DFT results

We ran r2SCAN+U+rVV10 on nickel germanate (Ni2GeO4) [Fd-3m] and found that its calculated minimum direct band gap is 2.81 eV and its calculated band gap including spin-orbit coupling is 2.81 eV. We ran r²SCAN on KNa2BN2 [I4/mmm] and found that its formation enthalpy is -0.66 eV/atom. We ran r2SCAN+U on Li4Mn3Fe(BO3)4 [P1] and found that its lowest optical phonon frequency at Γ is 92 1/cm. As measured, Mn3V2O8 (Cmce) has a bulk modulus of 116 GPa (high-pressure XRD to 12 GPa). When Mn3V2O8 [Cmce] is calculated with r2SCAN+U, the bulk elastic modulus is 113 GPa. We ran r2SCAN, with independent particles on Hf4C3O [R-3m] and found that its Im(ñ) of the film at 365 nm is 1.42 and its Re(ñ) of the film at 365 nm is 3.03. When the (100) face of TiTa3C4 [I4/mmm] is calculated with r²SCAN, the vacuum work function is 3.53 eV. We ran r2SCAN+DMFT at 600 K with U = 0 eV, J = 0 eV and a fixed double counting on Fe8Ir [I4/mmm] (u: 0.0, j: 0.0, double counting: fixed, kelvin: 600, wavelength: 248) and found that its PM-phase bandgap E_g in the DMFT calculation of optical spectra is 0.0 eV, its DMFT-calculated reflectivity R at λ = 248 nm is 57 %, its DMFT absorption coefficient at 248 nm is 117.2 per μm, its conductivity spectral weight from 0 to 0.5 eV in DMFT, normalised to its band-theory value is 100 %, its DMFT solar absorptance of a flat metal surface is 27 % and its light transmittance τ_v (metal film, thickness 10 nm, DMFT) is 12 %. When Mo3S3Br [R-3] is calculated with r²SCAN, the Fermi velocity (RMS average) is 1.68 10⁵ m/s, the plasma frequency ω_p along a is 1.57 eV, the plasma frequency for light polarized along b is 1.57 eV and the plasma frequency for light polarized along c is 1.43 eV. When Sr5Mo2N7 [P-1] is calculated with HSE06, the calculated minimum direct band gap is 2.10 eV, the D_calc is 4.85 g/cm^3 and the E_hull (compound itself excluded from the hull) is -10 meV per atom. When Ag2BeGeTe4 [I-4] is calculated with HSE06+D3, the formation enthalpy is -0.16 eV/atom. When Zn3SeS2 [Imm2] is calculated with r²SCAN, the atomic volume is 20.6 A^3/atom. We ran r²SCAN on the (001) face of ScTaGe [P4/nmm] and found that its surface energy is 1.12 J m-2.